With r²SCANh, we obtain for MgHgTe2 (I-42d) an electronic permittivity of 7.21, a lowest optical vibration at Γ of 27 cm⁻¹ and a highest vibration at Γ, with the longitudinal shift of 266 cm⁻¹.

Calculations on MgFeGe2O6 (C2/c) with HSE06, on the structure from r²SCAN+U yield an electronic permittivity of 3.40.

Calculations on Bi$_2$Y$_3$Te (No. 71) (wavelength: 1310, thickness: 10) with r²SCAN+rVV10 yield a least plasma energy over polarisations of 3.75 eV, a ratio of the second-greatest to the greatest of the three principal plasma energies of 0.98, a width of the clear window above the lowest plasmon of 0.01 eV, a reflectance at 1310 nm of 58 %, a plasmonic quality −ε1/ε2 at 1310 nm of 1.27 and a lightness L* of 67.

With r²SCAN, we obtain for h-Al$_2$Ti a computed band gap of 0.0 eV.

Calculations on rhombohedral Sb2Se3 (R-3m) (start: r²SCAN) with GW (G₀W₀@r²SCAN) yield a computed band gap of 0.4 eV. Measurements on Sb2Se3 (orthorhombic, (Sb2Se3)n ribbons along c, Pnma) find a band gap of 1.29 eV (single crystal, 300 K, optical absorption).

Calculations on Ni$_3$NaS$_3$ (No. 176) with r²SCAN+rVV10 yield a spin polarisation of the current, negative for the minority spin of 0.00 %, a root-mean-square Fermi velocity of 6.95 10⁵ m/s, a lowest plasma frequency of any direction of 0.66 eV, a resistivity times mean free path of 50.7 10⁻¹⁶ Ω m², a resistivity times mean free path, along the best axis of 17.7 10⁻¹⁶ Ω m² and a resistivity times mean free path, along the worst axis of 762.7 10⁻¹⁶ Ω m².

With r²SCAN, we obtain for ZnNi$_3$Mg$_2$(11$\bar{2}$2) (No. 194) (ISPIN = 1) a surface energy of 1.6 J/m².

With r²SCAN+U, we obtain for Ba2Ti6O13 (C2/m) a bulk modulus of 137 GPa.